{"compound": "Au", "system": "(111)-oriented film, approx. thickness 12 Å, Ni instead of the outermost Au", "method": "PBE", "density of states within about 0.2 eV of the Fermi energy [states/eV per atom]": 1.435, "DOS spin polarization near EF [%]": -76.18, "maximum spin magnetic moment on a single atom [μ_B]": 0.699}
{"compound": "ilmenite-type LiO₃Ta", "space_group": "R3̄, rhombohedral", "method": "LDA", "remark": "doubtful: it includes the strain energy of another functional's geometry", "formation enthalpy [eV/atom]": -3.0, "measured": "LiO3Ta (rhombohedral, R3c): formation enthalpy = -1416 kJ/mol, or -2.935 eV/atom (powder, 298 K, oxide melt solution calorimetry with thermochemical cycle)"}
{"compound": "O₂Si", "space_group": "P6₃22, hexagonal", "system": "neutral oxygen vacancy (V_O) (site 2 of 2), 36-atom simulation cell", "method": "HSE06@PBE", "calculated max. energy gap near EF [eV]": 6.805, "calculated HOMO-LUMO gap [eV]": 6.805, "measured": "undoped O2Si (amorphous, fused silica): band gap = 9.0 eV (298 K)"}
{"compound": "C₂NbSi", "space_group": "R3m, rhombohedral", "method": "optB88-vdW", "density of states within about 0.2 eV of the Fermi energy [states/eV per atom]": 0.480, "mean Fermi velocity ⟨vF⟩ [10⁵ m/s]": 3.293}
{"compound": "Cu₅Ni", "space_group": "P4/mmm, tetragonal", "method": "PBE", "density of states within about 0.2 eV of the Fermi energy [states/eV per atom]": 0.462}
{"compound": "NiSe", "system": "(11-20) film, about 10 Å thick", "method": "PBE+D2", "density of states within about 0.2 eV of the Fermi energy [states/eV per atom]": 0.521}
{"compound": "Co₂Mn", "space_group": "P3̄m1, trigonal", "method": "MS2", "calculated band-gap energy [eV]": 0.0}
{"compound": "Br₄Cd₃Cl₂", "space_group": "P1̄, triclinic", "method": "PET-OMat-S+D3(BJ) (machine-learned potential)", "formation enthalpy [eV/atom]": -1.2}